Computed values

Cd₅SeTe₄ (R3m) / PET-OMAD-S (machine-learned potential) (remark: without LO-TO splitting) / ω_max(Γ) 183 cm-1
TaVS5 (I4mm), at 4 GPa / PBEsol / D(E) averaged from about 0.2 eV below to about 0.2 eV above EF 0.530 states/eV per atom
B2 MgY (Pm-3m) / PET-OMAD-S (machine-learned potential) / volume 27 Å³ per atom; vs lab value: volume = 27.65 Å³/atom (diffraction)
titanium orthosilicate (P2) / MACE-MPA-0 (machine-learned potential) / lowest zone-center optical phonon frequency (negative if imaginary) 40.61 cm-1
YSc2N3 (P-3m1) / SevenNet-l3i5 (machine-learned potential) / VRH shear modulus G 121.3 GPa / E_VRH 296.0 GPa / stiffness matrix element C11 335.6 GPa / stiffness matrix element C12 96.60 GPa / stiffness matrix element C13 91.86 GPa / stiffness matrix element C33 353.2 GPa
B₂NSb (R3m) / PBE / D(E) averaged from about 0.2 eV below to about 0.2 eV above EF 0.204 states/eV per atom / average Fermi velocity 4.229 10⁵ m/s
ScIn3O6 (R3) / PBEsol / ρ_calc 6.506 g/cm3 / mean NN distance 2.098 angstrom / a 5.448 angstrom / length of lattice vector c 14.46 angstrom / ⟨dNN⟩ (Sc site, 6-fold coordination) 2.124 angstrom
Al₂AsN (R3m) / r²SCAN+rVV10 / computed band-gap energy 0.0 eV
ScNbNi2 (Pm) / PBE / D(E) averaged from about 0.2 eV below to about 0.2 eV above EF 0.798 states/eV per atom / average Fermi velocity 1.925 10⁵ m/s
GeIn₂S₂Te₂ (I4̄m2) / r2SCAN (remark: doubtful) / D(E) averaged from about 0.2 eV below to about 0.2 eV above EF 0.211 states/eV per atom
CaVSnO5 (C2/c) / r2SCAN / largest on-site spin moment 1.010 Bohr magnetons
Si3GeN4SeO (P1), -1.5% biaxial strain in the (100) plane / PBE+D3(BJ) (remark: doubtful) / hole effective mass mh* harmonically averaged over directions 2.969 m0
NbSnS4 (P2/m) / rVV10 (remark: doubtful: it includes the strain energy of another functional's geometry) / formation energy from the elements -0.7 eV/atom
molybdenum ditelluride, 2D sheet / HSE06@PBE / computed band-gap energy 1.6 eV
AlAs₄BGa₂ (Pm), -0.75% [100] uniaxial strain / GFN1-xTB (tight binding) / strain energy per atom 0.278 meV/atom / uniaxial stress σ (positive in tension) -0.584 GPa
triiron tetraselenide (C2/m) / PBEsol / ρ_calc 7.543 g/cm3 / mean NN distance 2.342 angstrom / a 11.78 angstrom / cell length b 3.430 angstrom / length of lattice vector c 5.914 angstrom / interaxial angle β in the conventional cell 117.0 degrees; vs lab value: density = 6.52 g/cm³ (monoclinic, pseudo NiAs type, powder, 293 K, X-ray density from cell, neutron diffraction), b = 3.53 Å (diffraction, on the paper's own axes)